EAM (force field) run on intermetallic Fe5CoPd4 (No. 65) (remark: without LO-TO splitting) finished: top optical phonon = 250 cm⁻¹
DFT-r2SCAN run on Ba2AuCuP2 (barium gold copper phosphide) (No. 187), at 6 GPa finished: lattice constant a = 4.211 Å, lattice constant c = 8.897 Å, density = 7.256 g/cm³, mean distance to the nearest neighbour = 2.708 Å, mean distance from the P site to its 3 nearest neighbours = 2.431 Å
MACE-MPA-0 (machine-learned potential) run on UFe2P2 (uranium iron phosphide) (No. 129), +1% biaxial strain in the (001) plane finished: volume = 13.6 Å³ per atom
DFT-r2SCAN run on ordered Mg0.5Cd0.5Zn2P2 (No. 12) finished: volume = 17.8 Å³ per atom
DFT-PBEsol run on Ca2PbO4 (calcium lead oxide) (No. 139) finished: lowest optical phonon at the zone centre (negative if imaginary) = -142.2 cm⁻¹, mean electronic relative permittivity = 4.606, long-wavelength refractive index (mean over directions) = 2.146
PET-OMAD-S+D3(BJ) (machine-learned potential) run on BeCd6Se7 (beryllium cadmium selenide) (No. 146) finished: shear modulus (Hill average) = 17.33 GPa, Young's modulus (Hill average) = 47.32 GPa, elastic constant C11 = 86.34 GPa, elastic constant C12 = 46.30 GPa, elastic constant C13 = 42.13 GPa, elastic constant C33 = 94.02 GPa
DFT (LDA) run on C28H14Cl2N4 (No. 2) (remark: doubtful: the gap is so narrow that the bands may be crossed or inverted) finished: calculated smallest direct gap = 0.144 eV
HSEsol run on AuCuO (P21/m), -0.5% biaxial strain in the (100) plane finished: calculated band gap = 1.43 eV
HLE17 run on Na3InCl6 (sodium indium chloride) (No. 146) (remark: doubtful) finished: hole mass (harmonic mean over directions) = 6.732 m_e
DFT-r2SCAN run on intermetallic IrPt5 (No. 12) finished: shortest distance from Pt to its first shell of neighbours = 2.725 Å, longest distance from Pt to its first shell of neighbours = 2.828 Å
r2SCAN+D3(BJ) run on BCl3 (No. 176), at 8 GPa finished: bulk modulus = 51 GPa
SevenNet-l3i5 (machine-learned potential) run on CoCu5 (Cmmm), at 5 GPa finished: volume = 11.4 Å³ per atom
DFT-PBEsol run on Na2TeCl4Br2 (No. 139) (remark: doubtful) finished: hole mass (harmonic mean over directions) = 1.387 m_e
DFT-PBEsol run on CuIn3As2Se2 (No. 115) finished: lattice constant a = 4.229 Å, lattice constant c = 11.71 Å, density = 5.675 g/cm³, mean distance to the nearest neighbour = 2.544 Å
r2SCAN+rVV10 run on C3H3BrN2O3 (No. 11), -1% biaxial strain in the (001) plane finished: mean electron mass = 3.84 electron masses
DFT-PBEsol run on β-WP2 finished: volume = 14.5 Å³ per atom [measured: volume 14.64 Å³/atom (diffraction)]
MVS run on Ba2ErNbO6 (barium erbium niobium oxide) (No. 225) finished: largest spin moment on one atom = 3.619 μB
MACE-MPA-0 (machine-learned potential) run on 4H-Ge (No. 194), +4.5% shear strain between [0001] and [11-20] finished: energy relative to the unstrained cell = 5.838 meV/atom, shear stress = 1.744 GPa
DFT-PBEsol run on intermetallic SmFeGa (No. 129), on the lattice of SmFeSi finished: net moment = 2.49 μB per atom
WC run on Ba2CuAgSb2 (barium copper silver antimonide) (No. 187), -2% uniaxial strain along [11-20] finished: calculated band gap = 0.00 eV
PBEsol+DMFT run on FePd7 (Fm-3m), +0.75% biaxial strain in the (110) plane finished: largest lasting moment of a d shell in the paramagnet = 3.143 μB, largest instantaneous moment of a d shell = 3.233 μB
DFT-r2SCAN run on PtZn2Sn (P63/mmc), on the lattice of PtZn2Ge finished: calculated band gap = 0.00 eV
WC run on TiFeCoGe (titanium iron cobalt germanide) (No. 216), on the lattice of CrFeCoGe finished: net moment = 0.25 μB per atom
optB88-vdW run on ordered Pb2SnS1.5Se1.5 (No. 8) finished: mean electron mass = 0.16 electron masses
RPA@r2SCAN run on SrMg3SiN4 (No. 8) finished: energy of formation = -1.04 eV per atom
r2SCAN+rVV10 run on Mg2MnCl6 (magnesium manganese chloride) (No. 12), spins ferromagnetic finished: volume = 22.1 Å³ per atom
DFT-r2SCAN run on Ca2MgO3 (calcium magnesium oxide) (No. 164) (remark: without LO-TO splitting) finished: top optical phonon = 573 cm⁻¹
DFT-PBEsol run on intermetallic MgTi4Co5 (No. 123) finished: volume = 12.8 Å³ per atom
DFT-PBEsol run on Mg2ZrPbO6 (R3), +3% biaxial strain in the (0001) plane (remark: doubtful) finished: hole mass (harmonic mean over directions) = 1.160 m_e
PET-MAD-S 1.6 (machine-learned potential) run on CaCdCu4O6 (Pmm2), +0.5% biaxial strain in the (001) plane finished: energy relative to the unstrained cell = 0.372 meV/atom, mean in-plane stress, positive in tension = 0.995 GPa
PET-OMat-S (machine-learned potential) run on intermetallic NpCu4Al8 (No. 139) finished: volume = 15.3 Å³ per atom
HSE06+D3(BJ) run on InSbTe3 (No. 36) finished: calculated band gap = 0.44 eV